Computed values

the Mo8Ti(110) surface (I4/mmm, No. 139) (13.3 Å slab) was studied in r2SCAN+SOC (remark: doubtful), where its near-Fermi-level density of states (DOS, window half-width ≈ 0.2 eV) equals 0.723 states/eV per atom.

The (11-20) surface of Al5PAsSb3 (R3m) (8.4 Å film) was studied in LDA, where its EA equals 4.23 eV.

ordered Hf1.5Zr0.5Se3 (R-3, No. 148) was studied in PET-MAD-S 1.6 (machine-learned potential), where its G_VRH equals 46.47 GPa, its isotropic Young's modulus in the Voigt–Reuss–Hill (VRH) scheme equals 114.1 GPa, its elastic stiffness constant C11 equals 123.9 GPa, its elastic stiffness constant C12 equals 29.99 GPa, its elastic stiffness constant C13 equals 50.63 GPa and its elastic stiffness constant C33 equals 120.7 GPa.

CuGd3O6 (P-1, No. 2) was studied in PBEsol, where its bulk modulus B equals 135 GPa.

Zn2PdZr2 (P4/mbm, No. 127) was studied in OFR2 (remark: doubtful: it includes the strain energy of another functional's geometry), where its formation energy equals -0.42 eV per atom.

Within PBEsol, gallium on the tin site (next to 4 Ge) in Si3Ge2Sn (Cm, No. 8) (1-in-6 replacement) (remark: doubtful) is found to have a substitutional energy of -0.30 eV.

Neutral tantalum on the molybdenum site in MoTa2 (I4/mmm, No. 139) (27-atom host supercell) was studied in r2SCAN+SOC, where its near-Fermi-level density of states (DOS, window half-width ≈ 0.4 eV) equals 0.951 states/eV per atom.

Within LDA, AlTa4S8 (F-43m, No. 216) is found to have a formation energy of -1.24 eV per atom.

Within PBEsol+DMFT, Cr4N (Fdd2, No. 43) is found to have a max. long-lived d moment (PM state) of 0.479 μB, a maximum equal-time d-shell moment of 2.138 μB and a quasi-particle mass in units of the bare band mass of 1.491.

Within optPBE-vdW, D019 GaFe3 is found to have a near-Fermi-level density of states (DOS, window half-width ≈ 0.4 eV) of 0.845 states/eV per atom, a spin polarisation near the Fermi level of -0.88 % and a largest single-site spin moment (m_max) of 2.113 μB. Measurements on GaFe3 (Fm-3m) find an ordered moment of 2.5 μB (for Fe).

Within r2SCAN, a neutral S vacancy in Pb6S2SeTe3 (C2/m) (36-atom cell) is found to have a calculated largest gap near EF of 0.268 eV and a calculated E_gap (HOMO-LUMO) of 0.240 eV.

Within HISS, the (11-20) surface of CdZn2S2Te (P3m1) (6.1 Å film) is found to have an EA of 3.39 eV.